Calculated properties

orthorhombic TiMn<sub>5</sub>Sn<sub>2</sub> [No. 38], biaxially strained by +3% in the (100) plane; RPBE (remark: doubtful); density of states within about 0.2 eV of the Fermi level: 0.929 states/eV per atom; spin polarisation near the Fermi level: -4.06 %; largest spin moment on one atom: 2.700 μB
orthorhombic SiO<sub>2</sub> [No. 46]; DFT-PBEsol; energy of formation: -2.8 eV/atom; vs experiment: SiO2 (tridymite): formation enthalpy = -217.1 kcal/mol, or -3.138 eV/atom
monoclinic LaO8ScTa2 [#5]; DFT-PBE; density: 7.327 g/cm³; mean distance to the nearest neighbour: 1.985 Å; lattice constant a: 7.011 Å; lattice constant b: 11.12 Å; lattice constant c: 5.066 Å; β of the conventional cell: 129.4 °
Fe3Co2Ni2 [Cm]; DFT-PBE; net moment: 1.8 μB/atom
trigonal MgZn<sub>5</sub>O<sub>6</sub> [No. 156], biaxially strained by +2% in the (0001) plane; HSE06@PBE; calculated band gap: 2.7 eV
gray selenium (Se), external pressure of 0.5 GPa; DFT (LDA); volume: 23 Å³/atom; vs experiment: Se (P3121) at ambient pressure: volume = 27.26 Å³/atom (diffraction)
orthorhombic MgScYO<sub>4</sub> [No. 39], external pressure of 12 GPa; DFT-r2SCAN (remark: doubtful); hole mass (harmonic mean over directions): 2.206 m_e
monoclinic ordered In<sub>0.75</sub>Ga<sub>0.25</sub>N [No. 6], [010] axis strained uniaxially by -0.8%; PET-OMat-S (machine-learned potential); energy relative to the unstrained cell: 0.484 meV/atom; uniaxial stress, positive in tension: -1.340 GPa
Ga6Al2NP7 [Pm], +1.6% biaxial strain in the (100) plane, other dimensions held; GFN1-xTB (tight binding); energy relative to the unstrained cell: 5.488 meV/atom; mean in-plane stress, positive in tension: 2.513 GPa
4H-Ge [P63/mmc], +2.25% shear strain between [1-100] and [0001]; PET-OMat-S (machine-learned potential) (remark: without LO-TO splitting); top optical phonon: 278 cm-1; vs experiment: unstrained Ge (diamond type, Fd-3m): highest zone-centre phonon = 301 cm⁻¹ (Raman scattering)
tetragonal BaNi<sub>2</sub>GeSi [No. 107]; DFT-PBE; volume: 20 Å³/atom
tetragonal SrFeO<sub>2</sub> [No. 123], AFM, alternating (100) planes; WC; volume: 13 Å³/atom; vs experiment: SrFeO2 (P4/mmm): volume = 13.84 Å³/atom (diffraction)